First-principles data

| Crystal | Space group | Case | Method | Volume per atom [Å^3/atom] | observed |
|---|---|---|---|---|---|
| monoclinic Ba3SrPd4Te4 | C2 | (010)-plane biaxial strain: +1.5% | MACE-MPA-0 (machine-learned potential) | 30.6 | - |
| monoclinic HfPd2Se6 | C2/m | - | rVV10 | 23.9 | - |
| cubic K2HfPoO6 | Fm-3m | - | AM05 | 14.2 | - |
| orthorhombic Pb5Se2S2Te | Immm | - | HSE06 | 29.3 | - |
| Nb2WMoSe8 | Pmm2 | +1.5% uniaxial strain along [100] | rev-vdW-DF2 | 21.4 | - |
| wurtzite HgSe | - | - | PET-OMat-S (machine-learned potential) | 30.9 | HgSe (F-43m): volume = 27.98 Å³/atom (diffraction) |
| tetragonal MoW7 | P4/mmm | - | PET-OMat-S (machine-learned potential) | 16.1 | - |
| rhombohedral BaMgSeSO8 | R3 | - | r²SCAN | 13.2 | - |